With PBE, we obtain for ScHf3 in P63/mmc an a of 6.438 Å, a cell parameter along the c axis of 5.046 Å, a mass density of 10.64 g cm⁻³, a mean nearest-neighbour (NN) spacing of 3.133 Å, a minimum first-shell distance around Sc of 3.135 Å and a maximum distance from Sc to its first-shell neighbors of 3.219 Å.
Calculations on stannite-type Cu2ZnSnS4 with r2SCAN yield an a of 5.403 Å, a cell parameter along the c axis of 10.85 Å, a mass density of 4.606 g cm⁻³, a mean nearest-neighbour (NN) spacing of 2.320 Å, a minimum first-shell distance around S of 2.296 Å and a maximum distance from S to its first-shell neighbors of 2.438 Å. As measured, it has a = 5.434, c = 10.856 Å (single crystal, single-crystal diffraction) and a density of 4.54 g/cm³ (kesterite, powder, measured density, not X-ray, direct density measurement).
With PBE, we obtain for ordered Na0.5Li0.5TaO3 in R32 an a of 5.400 Å, a cell parameter along the c axis of 13.75 Å, a mass density of 6.998 g cm⁻³, a mean nearest-neighbour (NN) spacing of 2.037 Å, a minimum first-shell distance around O of 1.983 Å and a maximum distance from O to its first-shell neighbors of 2.135 Å.
Calculations on AlBSb2 in Pmma (at 3 GPa) with rev-vdW-DF2 yield an a of 5.287 Å, a lattice parameter b of 4.395 Å, a cell parameter along the c axis of 7.221 Å, a mass density of 5.569 g cm⁻³, a mean nearest-neighbour (NN) spacing of 2.365 Å and a minimum first-shell distance around Sb of 2.225 Å.
With rev-vdW-DF2, we obtain for Sn7ZnO8 in Cm (-1% uniaxial strain along [100]) an a of 5.170 Å, a lattice parameter b of 4.509 Å, a cell parameter along the c axis of 23.43 Å, a mass density of 6.259 g cm⁻³, a mean nearest-neighbour (NN) spacing of 2.138 Å and a minimum first-shell distance around Sn of 2.140 Å.
With PBE, we obtain for Rh3Ni2Al2P in Pbam an a of 5.345 Å, a lattice parameter b of 9.965 Å and a cell parameter along the c axis of 3.862 Å.
With PBEsol, we obtain for MoIrSi in F-43m an a of 5.803 Å, a mass density of 10.75 g cm⁻³ and a mean nearest-neighbour (NN) spacing of 2.513 Å.
Calculations on HfTi3O8 in C222 (+3% biaxial strain in the (100) plane) with PBEsol yield an a of 5.227 Å, a lattice parameter b of 10.15 Å, a cell parameter along the c axis of 5.582 Å, a mass density of 5.049 g cm⁻³, a mean nearest-neighbour (NN) spacing of 1.948 Å and a minimum first-shell distance around O of 1.920 Å.
Calculations on WC-type NbN in P-6m2 (at 12 GPa) with PBEsol yield an a of 2.899 Å, a cell parameter along the c axis of 2.829 Å, a mass density of 8.623 g cm⁻³, a mean nearest-neighbour (NN) spacing of 2.191 Å, a minimum first-shell distance around N of 2.191 Å and a maximum distance from N to its first-shell neighbors of 2.191 Å. Experiment gives NbN (WC type, P-6m2) at ambient pressure a = 2.95 Å (Nb-rich limit of homogeneity range). Experiment gives NbN (hexagonal) at ambient pressure a density of 8.4 g/cm³.
With PBE+D3(BJ), we obtain for ordered SnS1.75Se0.25 in Pm (-3% uniaxial strain along [100]) an a of 6.193 Å, a lattice parameter b of 3.719 Å, a cell parameter along the c axis of 11.79 Å, a mass density of 4.758 g cm⁻³, a mean nearest-neighbour (NN) spacing of 2.559 Å and a minimum first-shell distance around Sn of 2.545 Å.
With LDA, we obtain for ordered Zr0.5Ti0.5O2 in P-4m2 an a of 3.452 Å, a cell parameter along the c axis of 5.072 Å, a mass density of 5.580 g cm⁻³ and a mean nearest-neighbour (NN) spacing of 1.974 Å. Experimentally, Zr0.5Ti0.5O2 (orthorhombic, Pbcn) has a density of 5.15 g/cm³ (theoretical density from unit cell).
Calculations on ordered Mg0.5Cd0.25Zn0.25O in P4mm with PBEsol yield an a of 3.105 Å, a cell parameter along the c axis of 8.790 Å, a mass density of 5.691 g cm⁻³ and a mean nearest-neighbour (NN) spacing of 2.095 Å.
Calculations on NbW2ReS8 in Pmm2 with rev-vdW-DF2 yield an a of 3.181 Å, a lattice parameter b of 12.39 Å, a cell parameter along the c axis of 5.511 Å, a mass density of 6.909 g cm⁻³, a mean nearest-neighbour (NN) spacing of 2.413 Å and a minimum first-shell distance around Re of 2.398 Å.
With PBEsol, we obtain for GaAlO3 in Cm (+1% biaxial strain in the (001) plane) an a of 12.16 Å, a lattice parameter b of 3.013 Å, a cell parameter along the c axis of 5.708 Å, a mass density of 4.736 g cm⁻³, a mean nearest-neighbour (NN) spacing of 1.832 Å and a minimum first-shell distance around O of 1.780 Å.
Calculations on WMo7 in P2/m (-1.2% biaxial strain in the (100) plane) with LDA yield an a of 2.737 Å, a lattice parameter b of 8.720 Å, a cell parameter along the c axis of 5.113 Å, a mass density of 11.82 g cm⁻³, a mean nearest-neighbour (NN) spacing of 2.673 Å and a minimum first-shell distance around W of 2.680 Å.
With PBE, we obtain for La2CoZrO6 in Fm-3m (remark: not the ground state; doubtful) an a of 8.088 Å and a mean nearest-neighbour (NN) spacing of 2.174 Å.